| Compound | Symmetry | System | Theory | Remark | Result | lab value |
|---|---|---|---|---|---|---|
| orthorhombic CaYCo₂Ga | Imm2, No. 44 | - | GGA-PBEsol | - | incompressibility 89 GPa | - |
| hexagonal SiO₂ (silica) | P6₃22, No. 182 | - | SevenNet-l3i5 (machine-learned potential) | - | average volume per atom 16 A^3/atom | SiO2 (P3221): volume = 12.55 Å³/atom (diffraction) |
| orthorhombic BaCu₄Se₃ | Cmcm, No. 63 | biaxially strained by +3% in the (100) plane, cell otherwise fixed | GGA-PBEsol | - | density of electronic states g(E) within roughly 0.4 eV on either side of the Fermi level 0.101 states/eV per atom; energy difference ΔE with respect to the unstrained lattice 13.38 meV atom⁻¹; mean biaxial stress (tension positive) 3.509 GPa | - |
| trigonal Ir₃CuAl₆ | P3m1, No. 156 | under biaxial strain of -1% in the (0001) plane | GGA-PBEsol | - | average volume per atom 15 A^3/atom | - |
| orthorhombic CaSc₂O₄ (calcium scandate) | Pnma, No. 62 | ε_[010] = +4.5%, uniaxial | GGA-PBEsol | - | average volume per atom 12 A^3/atom | unstrained CaSc2O4 (Pnma): volume = 12.20 Å³/atom (diffraction) |
| TaRuCoAl | Pmmm | on the lattice of TaRuCoCu | r2SCAN meta-GGA | - | net spin moment 0.0 μB/atom | - |
| trigonal CdMgSe₂ | P3m1, No. 156 | [11-20]–[1-100] shear strain: +2.4% | HSE06@PBE | - | calculated direct gap E_g,dir 2.037 eV | - |
| hexagonal Pd₂Ge | P6₃/mmc, No. 194 | - | v2-sregTM | - | density of electronic states g(E) within roughly 0.2 eV on either side of the Fermi level 0.518 states/eV per atom | - |
| rhombohedral Be₂HgZn₂Se₅ | R3m, No. 160 | ε_[11-20] = -0.75%, uniaxial | r2SCAN meta-GGA | - | electron band mass 0.16 mₑ | - |
| rhombohedral Ag₃SO₃F₃ | R3, No. 146 | - | SevenNet-0 (machine-learned potential) | - | lowest zone-center optical phonon frequency (negative if imaginary) 15.81 cm^-1 | - |
| monoclinic C₃HClTe₃ | P2₁/c, No. 14 | P = 4 GPa | DFT-LDA | - | electron band mass 0.76 mₑ | - |
| MgV3O8 | C2/m | - | PBEsol+DMFT | - | calculated band gap E_g 0.3 eV | - |
| monoclinic InGa₃AlSb₅ | Cm, No. 8 | - | DFT-LDA | - | average volume per atom 29 A^3/atom | - |
| rhombohedral KSbF₆ (potassium hexafluoroantimonate) | R-3, No. 148 | - | N12 | - | average volume per atom 16 A^3/atom | - |
| rhombohedral Sc₄RhCu₂In | R-3m, No. 166 | - | r2SCAN meta-GGA | - | average volume per atom 18 A^3/atom | - |
| orthorhombic RbHg₂GaTe₄ | I222, No. 23 | - | GGA-PBEsol | - | average volume per atom 36 A^3/atom | - |
| cubic Pd₃Al | Fm-3m, No. 225 | - | SCAN+rVV10 | - | average volume per atom 14 A^3/atom | - |
| monoclinic SnGe₃Se₃Te | Pm, No. 6 | [010]–[100] shear strain: +1.12% | DFT-LDA | doubtful: the gap is so narrow that the bands may be inverted | hole effective mass m_h* harmonically averaged over directions 0.267 mₑ | - |
| monoclinic Pb₃CdSeTe₃ | Cm, No. 8 | under biaxial strain of +2% in the (001) plane | PET-OMat-S (machine-learned potential) | - | average volume per atom 34 A^3/atom | - |
| AgAu5Sn4Sb4 | P-1 | at 2 GPa | r2SCAN meta-GGA | - | longest Sb bond length in the first coordination shell 3.101 Å; volume change -2.700 % | - |
| Cu (copper) | - | - | GFN1-xTB (tight binding) | - | average volume per atom 14 A^3/atom | volume = 11.50 Å³/atom (diffraction) |
| trigonal LuTiTaO₆ | P-31c, No. 163 | - | HSE06 hybrid DFT | - | calculated band gap E_g 5.0 eV | - |
| monoclinic NbRu₃O₈ | C2/m, No. 12 | P = 20 GPa | GGA-PBEsol | - | average volume per atom 10 A^3/atom | - |
| monoclinic Fe₇Si₂O₁₂ | C2/c, No. 15 | - | r2SCAN meta-GGA | doubtful: two programs disagree under PBEsol | spin polarisation near the Fermi level -100 % | - |